- Os2RbO6 beta-pyrochlore: r2SCAN+D4 spin magnetic moment μ_S on the osmium atom 0.65 Bohr magnetons
- beta-pyrochlore Os2CsO6: r2SCAN+D3 spin magnetic moment μ_S on the osmium atom 0.64 Bohr magnetons
- C14 Os2La: r2SCAN+D3 spin magnetic moment μ_S on the osmium atom 0.00 Bohr magnetons
- C14 Os2Y (P63/mmc): GGA-PBEsol spin magnetic moment μ_S on the osmium atom 0.00 Bohr magnetons
- LiCa3OsO6 (R-3c): BEEF-vdW spin magnetic moment μ_S on the osmium atom 1.33 Bohr magnetons; vs experimental value: ordered moment 2.2 μB (for Os, neutron powder diffraction)
- OsO2 (P42/mnm): HSE06 spin magnetic moment μ_S on the osmium atom 0.88 Bohr magnetons
- NaOsO3 (Pnma): vdW-DF3-opt2 spin magnetic moment μ_S on the osmium atom 0.68 Bohr magnetons; vs experimental value: ordered moment 1 μB (perovskite, for Os)
- ScOs2 (P63/mmc): r2SCAN+rVV10 spin magnetic moment μ_S on the osmium atom 0.00 Bohr magnetons
- Os2KO6 (Fd-3m): BEEF-vdW spin magnetic moment μ_S on the osmium atom 0.00 Bohr magnetons